DFT results

Calculations on Te substituting for Se in BeZn3Se4 in P-43m (1 in 16) with HSE06 hybrid DFT yield a substitution energy E$_{sub}$ of 0.77 eV.
Calculations on KAlSiO4 in I-4 with HSE06 hybrid DFT yield a calculated largest gap near E$_{F}$ of 6.463 eV and a calculated ε(lowest unoccupied) − ε(highest occupied) of 6.463 eV.
Calculations on iodine on the tellurium site (site 1 of 3) in SeSr$_{6}$Te$_{5}$ in C2/m (1/15 substitution) with AM05 yield a calculated largest gap near E$_{F}$ of 1.780 eV and a calculated ε(lowest unoccupied) − ε(highest occupied) of 0.000 eV.
With GW (G0W0@r²SCAN), we obtain for chlorine on the bromine site in Br$_{2}$CsTl in R$\bar{3}$m (1/14 substitution) a calculated largest gap near E$_{F}$ of 5.075 eV and a calculated ε(lowest unoccupied) − ε(highest occupied) of 5.075 eV.
Calculations on a neutral Se vacancy (next to 2 Hf and 1 Zr) in HfZr2TaSe8 in P2/m (24-atom cell, from the pure elements) with PET-MAD-S 1.6 (machine-learned potential) (remark: doubtful: it includes the strain energy of another functional's geometry) yield an energy of formation of 3.67 eV.
With HSE06 hybrid DFT, we obtain for O$_{4}$SiZn$_{2}$-II a calculated largest gap near E$_{F}$ of 4.688 eV and a calculated ε(lowest unoccupied) − ε(highest occupied) of 4.688 eV. As measured, O4SiZn2 (willemite, R-3) has a band gap of 5.4 eV.
Calculations on the (100) surface of MgS$_{3}$Zn$_{2}$ in Cmc2$_{1}$ (d$_{slab}$ = 11.6 Å) with HISS yield a calculated minimum direct band gap of 4.551 eV.
With rVV10, we obtain for HfZr2PdNiCuAl3 in Pm (remark: doubtful: it includes the strain energy of another functional's geometry) a ΔE$_{mix}$ vs. P$\bar{6}$ Zr$_{3}$PdNiCuAl$_{3}$ and P$\bar{6}$ Hf$_{3}$PdNiCuAl$_{3}$ of -0.649 meV atom⁻¹.
With DFT (PBEsol), we obtain for the (110) surface of RhPt4Al5 in P4/m (19.1 Å film) a work function of 4.53 eV.
With DFT-LDA, we obtain for the (11$\bar{2}$0) surface of CoCu$_{3}$Pt$_{3}$ in R3m (d$_{slab}$ = 4.0 Å) a work function of 5.15 eV.
Calculations on the (110) surface of BeCN$_{2}$ in I$\bar{4}$2d (d$_{slab}$ = 13.6 Å) with r²SCAN+D4 yield an ionization energy of 6.81 eV.
Calculations on a neutral Te vacancy (site 2 of 2) in Y8As3Te4Se in R-3m (32-atom cell) with r2SCAN meta-GGA yield a near-Fermi-level density of states (DOS, window half-width ≈ 0.4 eV) of 0.398 states/eV per atom.
With r2SCAN meta-GGA, we obtain for a neutral indium antisite on the titanium site in In$_{2}$NTi$_{2}$ in R$\bar{3}$m (35-atom supercell) an average outward relaxation of the first-neighbor shell around the defect of 0.125 Å and a maximum host-atom displacement of 0.277 Å.
With HSE06 hybrid DFT, we obtain for scandium on the calcium site in B1 CaO (x_Sc = 12.5%) a calculated largest gap near E$_{F}$ of 4.747 eV and a calculated ε(lowest unoccupied) − ε(highest occupied) of 0.000 eV. When undoped CaO (Fm-3m) is measured, the band gap is 7.0 eV.
Calculations on the (101) surface of scheelite F$_{4}$LiY (d$_{slab}$ = 9.3 Å) with BEEF-vdW (remark: doubtful: it includes the strain energy of another functional's geometry) yield a surface energy γ of 1.00 J/m2.
With r²SCAN+D3(BJ), we obtain for HgMg2SeSTe in Cm (remark: doubtful: it includes the strain energy of another functional's geometry) an E$_{form}$ of -1.01 eV per atom.